Computed values

GGA-PBEsol gives iron cobalt nickel boride (Fe₂CoNiB₄) (space group Pm) a density of states within about 0.2 eV of the Fermi energy of 0.526 states/eV per atom, a spin polarization P close to the Fermi level of -59.47 % and a maximum local spin moment of 0.710 Bohr magnetons.
r2SCAN+rVV10 predicts that AlGe₂TaO₆ (space group Fm3̄m) (P = 2.5 GPa) has an electron effective mass m* of 0.29 m_0.
GGA-PBEsol gives Ga₂TeS (space group Fmmm) (P = 4 GPa) a mean atomic volume of 21.2 Å³ per atom.
GGA-PBEsol predicts that intermetallic ScAu₂ (space group I4/mmm) has a density of states within about 0.2 eV of the Fermi energy of 0.350 states/eV per atom and a ⟨vF⟩ of 5.813 10⁵ m/s.
PET-OMat-S (machine-learned potential) gives tungsten carbide (W₆C₅) (space group C2/m) a lowest Γ-point phonon frequency excluding acoustic modes (imaginary reported as negative) of 96.19 cm^-1.
DFT-LDA predicts that intermetallic Fe₅Ni₃ (space group Cmmm) (+1.2% equibiaxial strain in (100)) (remark: doubtful) has a density of states within about 0.2 eV of the Fermi energy of 1.331 states/eV per atom, a spin polarization P close to the Fermi level of 16.92 %, a maximum local spin moment of 1.890 Bohr magnetons, a strain energy of 4.415 meV per atom and a mean in-plane stress (negative in compression) of 6.126 GPa.
GGA-PBE predicts that zirconium niobium nitride (ZrNbN₂) (space group P4/mmm) (-1.5% strain applied along the [100] axis) has a mean atomic volume of 11.4 Å³ per atom.
AM05 gives Sr2SbNbO6 (space group I4/m) an electron effective mass m* of 0.47 m_0.
HSE03 predicts that wurtzite ZnSe (space group P6₃mc) has a calculated smallest direct gap of 2.347 eV. In the lab, it shows a band gap of 2.83 eV (wurtzite, 300 K, direct).
GGA-PBE predicts that molybdenum manganese carbide (Mo₆Mn₆C) (space group Fd3̄m) has a maximum local spin moment of 0.690 Bohr magnetons.
r²SCAN predicts that Ga₂BAs₃ (space group P3m1) (-1% equibiaxial strain in (0001)) has a lowest Γ-point phonon frequency excluding acoustic modes (imaginary reported as negative) of 59.81 cm^-1.
GGA-PBE gives intermetallic ScFe₅ (space group P6/mmm) (P = 6 GPa) a relative change in volume ΔV/V0 of -3.853 %.
HSE06@PBE predicts that Cd₆S₅Se (space group P3m1) (+1.6% equibiaxial strain in (101̄0), other strain components zero) has a calculated energy gap of 1.56 eV.
HSE predicts that Sn₂GeSeTe₂ (space group P3̄m1) has a calculated energy gap of 0.26 eV.
GGA-PBEsol gives praseodymium copper oxide (Pr₂CuO₄) (space group I4/mmm) (-3% strain applied along the [100] axis) (remark: doubtful: the cells may be in different spin or electronic states, so their differences needn't come from the stated change) a density of states within about 0.2 eV of the Fermi energy of 1.744 states/eV per atom.
r²SCAN gives InGa₅P₃As₃ (space group Cm) (-2.25% equibiaxial strain in (001)) a mean atomic volume of 21.9 Å³ per atom.
GGA-PBE predicts that yttrium gallium aluminum nitride (Y₂GaAlN₄) (space group P3m1) (P = 3 GPa) has a directional harmonic mean hole mass ⟨1/mh*⟩⁻¹ of 2.582 m_0.
GGA-PBEsol predicts that MoCrGe₂S₂ (space group P2/m) (+3% equibiaxial strain in (001)) has a distance from S to its farthest first-shell neighbor of 2.328 Å and a strain perpendicular to the (001) plane of -3.557 %.
PET-OMat-S (machine-learned potential) predicts that indium gallium nitride (InGaN₂) (space group R3m) (-1% strain applied along the [0001] axis) has a strain energy of 1.188 meV per atom and a uniaxial stress σ (positive in tension) of -2.671 GPa.
r²SCAN gives SiGe3 (space group P3m1) (-1.5% biaxial strain in the (0001) plane) a mean atomic volume of 21.5 Å³ per atom.
PBE0@PBE gives magnesium zirconium nitride (Mg₄ZrN₄) (space group P4̄3m) (+1.5% equibiaxial strain in (001)) a calculated energy gap of 4.06 eV.
PET-OMat-S (machine-learned potential) predicts that Fe2NiCu (space group Cm) has a mean atomic volume of 11.5 Å³ per atom.
MACE-MPA-0 (machine-learned potential) gives barium strontium titanium oxide (BaSrTi₂O₆) (space group Imm2) (+1.5% equibiaxial strain in (001)) a mean atomic volume of 13.2 Å³ per atom.
PET-OMat-S (machine-learned potential) gives Mg₃HgSe₂Te₂ (space group Pmmm) a Hill-averaged shear modulus GH of 17.70 GPa, a VRH-averaged elastic modulus E of 47.45 GPa, a VRH Poisson's ratio of 0.340, an aggregate compressional wave velocity VP of 3.580 km/s, a transverse sound velocity vt of the polycrystalline aggregate of 1.761 km/s and a Debye temperature ΘD from the average sound velocity of 201.4 K.
SevenNet-0 (machine-learned potential) gives ScAlO3 (space group R3c) a mean atomic volume of 10.1 Å³ per atom. When ScAlO3 (Pnma) is measured, the volume is 9.30 Å³/atom (293 K, diffraction).
GGA-PBE gives wurtzite AlAs (space group P6₃mc) a B0 of 67 GPa. As measured, AlAs (zincblende, F-43m) has a bulk modulus of 77 GPa.
GGA-PBEsol predicts that cubic perovskite BaFeO₃ (in the ferromagnetic phase) has a formation energy per atom of -2.00 eV/atom.
GGA-PBE gives zirconium tantalum silicide (ZrTa₃Si₄) (space group Pmmm) (in the unit cell of NbTa₃Si₄) a density of states within about 0.2 eV of the Fermi energy of 0.368 states/eV per atom.
mBJ gives lanthanum scandium niobium oxide (LaScNb₂O₈) (space group I4̄) (+1.5% strain applied along the [001] axis) an electron effective mass m* of 4.91 m_0.
r²SCAN gives zinc sulfide (ZnS) (space group P3m1) (+1.6% strain applied along the [11̄00] axis) a calculated energy gap of 2.66 eV. As measured, unstrained ZnS (cubic, F-43m) has a band gap of 3.68 eV (298 K).
GGA-PBEsol predicts that AgScOS (space group P3m1) (in the unit cell of AgInOS) has an average nearest-neighbor distance of 2.286 Å and a mean distance d_avg of the 4 nearest atoms from the Sc site of 2.222 Å.
MACE-MPA-0 (machine-learned potential) predicts that Zr2Ti3N5 (space group C2/m) (at 3 GPa) has a mean atomic volume of 10.6 Å³ per atom.